{"formula": "(010) GaIn2P3 surface", "sg": "No. 44", "case": "d_slab = 12.1 Å", "xc": "HSE06@PBE", "computed Eg [eV]": 1.79}
{"formula": "CrPSe4", "sg": "C2/m", "xc": "HSE", "computed Eg [eV]": 0.99}
{"formula": "(001) SnGeO4 surface", "sg": "No. 113", "case": "d_slab = 6.1 Å", "xc": "PBE0@PBE", "computed Eg [eV]": 3.77}
{"formula": "(11-20) rhombohedral AlLaO3 surface", "case": "d_slab = 5.4 Å", "experiment": "bulk AlLaO3 (perovskite, R-3c): band gap 5.6 eV", "xc": "GGA-PBEsol", "computed Eg [eV]": 3.67}
{"formula": "(10-10) SnKAs surface", "sg": "No. 186", "case": "d_slab = 14.2 Å", "experiment": "bulk SnKAs (P63mc): band gap 0.65 eV (powder, diffuse reflectance)", "xc": "LDA", "computed Eg [eV]": 0.00}
{"formula": "TaRuO4", "sg": "No. 65", "xc": "GGA-PBEsol", "computed Eg [eV]": 0.00}
{"formula": "HfZrN2Cl2", "sg": "C2/m", "xc": "rev-vdW-DF2", "computed Eg [eV]": 1.95}
{"formula": "(100) TiHfO4 surface", "sg": "No. 51", "case": "d_slab = 3.9 Å", "experiment": "TiHfO4 (orthorhombic, Pbcn): optical gap 3.42 eV (nanostructure, nanocrystalline sputtered film, allowed indirect transition, optical transmission)", "xc": "GGA-PBEsol", "computed Eg [eV]": 2.76}
{"formula": "Zn4CdHgS6", "sg": "Pm", "xc": "WC", "computed Eg [eV]": 1.12}
{"formula": "α-cristobalite SiO2", "sg": "P41212", "case": "(001) surface, 7.1 Å film", "experiment": "bulk SiO2 (amorphous, fused silica): band gap 9.0 eV (298 K)", "xc": "HSE06@PBE", "computed Eg [eV]": 5.35}
{"formula": "GaInAg2Te4", "sg": "No. 82", "experiment": "AgGa0.5In0.5Te2 (alloy, I-42d): band gap 1.16 eV (film, 295 K, optical absorption edge)", "xc": "GGA-PBEsol", "computed Eg [eV]": 0.19}
{"formula": "HgPdCs2ICl5", "sg": "No. 107", "xc": "HSE06@PBE", "computed Eg [eV]": 2.26}
{"formula": "CdPbSSe", "sg": "No. 160", "xc": "HSE06@PBE", "computed Eg [eV]": 1.08}
{"formula": "TiPI", "sg": "No. 156", "case": "2D sheet, 1 monolayer", "xc": "HSE", "computed Eg [eV]": 1.48}
{"formula": "Cu2HgZn", "sg": "Pmmm", "case": "(110) surface, 8.6 Å film", "xc": "GGA-PBE", "computed Eg [eV]": 0.00}
{"formula": "Al3PAsSb", "sg": "Imm2", "xc": "GGA-PBEsol", "computed Eg [eV]": 1.04}
{"formula": "H5As3O10", "sg": "No. 2", "xc": "PBEsol+D3(BJ)", "computed Eg [eV]": 3.50}
{"formula": "(11-20) AlGa3PAs3 surface", "sg": "No. 160", "case": "d_slab = 9.9 Å", "xc": "LDA", "computed Eg [eV]": 0.74}
{"formula": "(10-10) GaInS3 surface", "sg": "No. 155", "case": "d_slab = 3.7 Å", "experiment": "bulk GaInS3 (P61): band gap 2.73 eV (imaging spectroscopic ellipsometry)", "xc": "HSE06@PBE", "computed Eg [eV]": 2.96}
{"formula": "GeBiSbTe4", "sg": "No. 10", "experiment": "GeBiSbTe4 (trigonal, R-3m): band gap 0.2 eV", "xc": "rev-vdW-DF2", "computed Eg [eV]": 0.37}
{"formula": "Mg5Cd3S5Se3", "sg": "No. 8", "xc": "mBJ", "computed Eg [eV]": 3.08}
{"formula": "sylvite (KCl)", "case": "(001) face, d_slab = 15.6 Å", "experiment": "bulk KCl (Fm-3m): band gap 8.5 eV", "xc": "r²SCAN", "computed Eg [eV]": 5.83}
{"formula": "(001) AlPO4 surface", "sg": "No. 4", "case": "d_slab = 9.0 Å", "experiment": "bulk AlPO4 (phase not stated): optical gap 8.1 eV", "xc": "PBE0@PBE", "computed Eg [eV]": 6.43}
{"formula": "(110) rock-salt MgS surface", "case": "d_slab = 5.5 Å", "xc": "HSE06@PBE", "computed Eg [eV]": 1.77}
{"formula": "Ge2Bi2SeSTe3", "sg": "No. 8", "xc": "GGA-PBEsol", "remark": "doubtful: the k-points may have missed a band edge, or a crossing of bands", "computed Eg [eV]": 0.16}
{"formula": "ZrHfO4", "sg": "I-4m2", "xc": "GGA-PBEsol", "computed Eg [eV]": 3.95}
{"formula": "(100) LaSbTe surface", "sg": "No. 129", "case": "d_slab = 6.6 Å", "xc": "GGA-PBE", "computed Eg [eV]": 0.00}
{"formula": "AuLi3H4O4", "sg": "No. 8", "xc": "PBE0@PBE", "computed Eg [eV]": 3.79}
{"formula": "(100) MoWGe2Si2 surface", "sg": "No. 12", "case": "d_slab = 8.1 Å", "xc": "GGA-PBE", "computed Eg [eV]": 0.00}
{"formula": "MgTlCl3", "sg": "No. 194", "xc": "PBE0", "computed Eg [eV]": 6.28}
{"formula": "GaIn4P3Sb2", "sg": "No. 160", "xc": "GGA-PBEsol", "computed Eg [eV]": 0.00}
{"formula": "skippenite (Bi2Se2Te)", "sg": "R-3m", "experiment": "Bi2Se2Te (alloy, R-3m): band gap 0.25 eV (ARPES at 10-80 K)", "xc": "PBEsol+D3", "computed Eg [eV]": 0.45}